DFT results

crystal	space group	case	theory	remark	result	experimental value
monoclinic Zr2SnO6	C2	-	rigid-ion Morse (force field)	doubtful	min. optical phonon freq. at Γ (imag. as negative) 28.00 cm^-1	-
orthorhombic CoRu5NbTa	Immm	-	DFT (PBE)	-	bulk modulus B0 267 GPa	-
trigonal ordered Cd0.5Zn0.5S	P3m1	-	GLLB-SC	-	calculated E_gap 2.57 eV	-
tetragonal SnPbBa2H8	P4mm	-	PBE+D3(BJ)	-	mean atomic volume 15.2 Å^3/atom	-
orthorhombic Mn2CdP2O10	Fddd	-	PBE+U	-	unit-cell edge length a 7.262 Å; lattice constant b 11.44 Å; cell parameter along the c axis 16.42 Å	-
hexagonal ordered W0.5Mo0.5C	P6_3/mmc	+0.75% (0001) biaxial strain	DFT (LDA)	-	DOS within ~0.2 eV of EF 0.302 states/eV per atom	-
orthorhombic InNi2Sb	Pmn2_1	-1% axial strain in the [010] direction	PET-MAD-S 1.6 (machine-learned potential)	-	mean atomic volume 16.1 Å^3/atom	-
Fe2CoPt	Amm2	+3% uniaxial strain along [001]	DFT (r2SCAN)	-	magnetic moment per atom 2.07 μB/atom	-
monoclinic VYLi4O6	C2	-	DFT (PBE)	-	formation energy -2.44 eV atom⁻¹	-
β-Nb2N	-	-3.6% (0001) biaxial strain	DFT (PBE)	doubtful: the k-mesh, or the interpolation on it, may be too coarse	DOS within ~0.2 eV of EF 0.372 states/eV per atom	-
rhombohedral ZnHgSSe	R3m	-1.5% (0001) biaxial strain	HSE06@PBE	-	calculated E_gap 1.21 eV	-
monoclinic NbInP2I2	P2/m	at p = 3 GPa	optB88-vdW	-	DOS within ~0.2 eV of EF 0.499 states/eV per atom	-
hexagonal MoSSe	P-6m2	[11-20] axis strained by +3%, remaining dimensions unchanged	GFN1-xTB (tight binding)	doubtful: it relaxed to a cell whose proportions differ from the given one's by over 8%	electron effective mass m* 0.81 m_e	-
Cu2HgSiSe4	I-4	-2.4% biaxial strain in the (001) plane	DFT (PBE)	-	calculated E_gap 0.00 eV	-
beta-tridymite SiO2	-	-	HSE06@PBE	-	calculated min. direct gap 7.207 eV	SiO2 (P42/mnm): optical gap = 8.75 eV (single crystal, 290 K, optical absorption threshold)
tetragonal CsO2	I4/mmm	at 2 GPa	DFT (PBEsol)	-	min. optical phonon freq. at Γ (imag. as negative) 156.9 cm^-1	-
tetragonal GaMg6LiO8	P4/mmm	+1% axial strain in the [110] direction	DFT (PBE)	-	unit-cell edge length a 4.254 Å; cell parameter along the c axis 8.461 Å; volumetric mass density 3.802 g/cc; average nearest-neighbor distance ⟨dNN⟩ 2.040 Å; shortest O–neighbor distance in the first coordination shell 1.921 Å; maximum first-shell O–neighbour separation r_max 2.309 Å	-
orthorhombic Ga2Sc2YN5	Imm2	-	r2SCAN+D3(BJ)	-	mean atomic volume 11.3 Å^3/atom	-
wurtzite GaAs	P63mc	-	PBEsol0	-	calculated E_gap 2.15 eV	GaAs (sphalerite, F-43m): band gap = 1.43 eV (at Γ)
hexagonal Cr3MnLi2O8	P6_3mc	-	DFT (r2SCAN)	doubtful: it includes the strain energy of another functional's geometry	formation energy -2.27 eV atom⁻¹	-
trigonal LuYO3	P3m1	-	SevenNet-0 (machine-learned potential)	-	arithmetic mean of the Voigt and Reuss shear moduli 35.57 GPa; Young's modulus (Voigt–Reuss–Hill average) 99.01 GPa; elastic tensor component C11 249.1 GPa; elastic tensor component C12 152.4 GPa; elastic tensor component C13 105.7 GPa; elastic tensor component C33 182.1 GPa	-
rhombohedral Hg3Cd2S3Se2	R3m	-	DFT (PBEsol)	-	formation energy -0.35 eV atom⁻¹	-
trigonal ordered Ga0.5Al0.5N	P3m1	-1.5% (0001) biaxial strain	r2SCAN+D4	-	calculated min. direct gap 3.447 eV	-
cubic Hf2MoTi	Fm-3m	-	DFT (PBE)	-	volumetric mass density 10.85 g/cc; average nearest-neighbor distance ⟨dNN⟩ 2.920 Å; unit-cell edge length a 6.742 Å; avg. NN distance at the Hf site (8 neighbors) 2.920 Å	-
GaAl4As5	Cm	-	PET-MAD-S 1.6+D3(BJ) (machine-learned potential)	-	arithmetic mean of the Voigt and Reuss shear moduli 40.09 GPa; Young's modulus (Voigt–Reuss–Hill average) 100.9 GPa; isotropic Poisson ratio (VRH) 0.258; Vickers hardness (empirical model) 6.054 GPa; isotropic aggregate VP 5.500 km/s; shear sound speed (polycrystalline) 3.140 km/s	-
orthorhombic Ru4NbTaTi2	Pmmm	-	PET-MAD-S 1.6 (machine-learned potential)	without LO-TO splitting	highest Γ-point phonon frequency 273 cm^-1	-
trigonal ordered Sn0.25Si0.25Ge0.5	P3m1	-0.8% (0001) biaxial strain	DFT (LDA)	-	mean atomic volume 24.2 Å^3/atom	-
fluorite TiO2	Fm-3m	-	r2SCAN+rVV10	-	hole conductivity effective mass (directional harmonic mean) 0.560 m_e	TiO2 (anatase, I41/amd): hole mass = 0.8 m_e
monoclinic V2As2P	C2/m	-	DFT (PBE)	-	maximum site-projected spin moment 0.000 μ_B	-
monoclinic ordered Hf0.25Ti0.75Si	P2_1/m	P21/m ordering, 30% unlike pairs	DFT (PBEsol)	doubtful: it includes the strain energy of another functional's geometry	formation energy -0.84 eV atom⁻¹	-
Ga4TeSeS2	-	two-dimensional crystal	r2SCAN+D3(BJ)	doubtful	electron affinity (EA) 3.90 eV	-
HfSn2Se6	P-3m1	-	hybrid DFT (HSE06)	-	calculated E_gap 1.06 eV	-